DFT results

| compound | space group | system | theory | remark | result | measured |
|---|---|---|---|---|---|---|
| CsK2TlCl4 | P2/m | +2.4% biaxial strain in the (001) plane | OFR2 | - | average volume per atom 33 A^3/atom | - |
| orthorhombic SrNiIn3 | Fmm2 | - | r²SCAN | - | average volume per atom 24 A^3/atom | - |
| trigonal Au2Zn3 | P-3m1 | - | r²SCAN+SOC | - | average volume per atom 17 A^3/atom | - |
| tetragonal ordered Ga0.8In0.2As | I-4m2 | - | PBEsol | - | average volume per atom 24 A^3/atom | - |
| rhombohedral Li2ReBr6 | R-3 | - | PBEsol | not the ground state; doubtful: it includes the strain energy of another functional's geometry | E_f -1.0 eV/atom | - |
| orthorhombic Zn6SeSTe4 | I222 | - | HSE06 | without LO-TO splitting | ω_max(Γ) 262 cm-1 | - |
| Mg2SeTe | I-42d | +1.2% biaxial strain in the (001) plane | r²SCAN | - | length of lattice vector a 6.285 Å; length of lattice vector c 12.16 Å; density 3.528 g/cm^3; mean nearest-neighbour distance 2.647 Å; minimum distance from Se to its nearest neighbors 2.598 Å; longest Se–X distance (X = first-shell neighbor) 2.598 Å | - |
| cubic Sr2BiTaO6 | Fm-3m | - | GW (G0W0@r²SCAN) | - | theoretical minimum vertical band gap 3.425 eV | - |
| trigonal Li3Hf2ZrSe6 | P-31m | - | PBEsol | - | aggregate compressional wave velocity VP 4.057 km/s; transverse sound velocity vt of the polycrystalline aggregate 2.439 km/s; elastic-constant Debye temperature TD 300.0 K | - |
| Ag | Fm-3m | -1% uniaxial strain along [110] | PBEsol | - | density of states N(E) averaged over approximately EF ± 0.2 eV 0.262 states/eV per atom; average Fermi velocity 14.20 10⁵ m/s; unscreened plasma energy averaged over polarisation directions 9.240 eV; product of resistivity and electron mean free path, averaged over directions 8.296 10⁻¹⁶ Ω m²; energy difference ΔE with respect to the unstrained lattice 0.141 meV atom⁻¹; axial stress under uniaxial loading (tensile positive) -0.909 GPa | unstrained Ag (Fm-3m): plasma energy = 8.9 eV (Drude fit to optical data) |
| monoclinic ordered Ge0.2Si0.8 | C2/m | - | PBEsol | - | theoretical minimum vertical band gap 0.799 eV | - |
| HgZn4Te5 | I-4m2 | at 6 GPa | HSE06 | - | length of lattice vector a 4.247 Å; length of lattice vector c 30.21 Å; density 6.704 g/cm^3; mean nearest-neighbour distance 2.591 Å; minimum distance from Hg to its nearest neighbors 2.727 Å; longest Hg–X distance (X = first-shell neighbor) 2.727 Å | - |
| tetragonal ScTiPd2 | P4/mmm | - | PET-OMat-S (machine-learned potential) | without LO-TO splitting | ω_max(Γ) 238 cm-1 | - |
| orthorhombic ordered LaTa0.5Nb1.5Au2 | C222 | - | HSE06 | - | theoretical Eg 0.0 eV | - |
| tetragonal TiTe4 | P4/mcc | - | PBEsol | - | average volume per atom 28 A^3/atom | - |
| monoclinic ordered MgGeP0.5As0.5Bi | C2 | - | r²SCAN | - | average volume per atom 28 A^3/atom | - |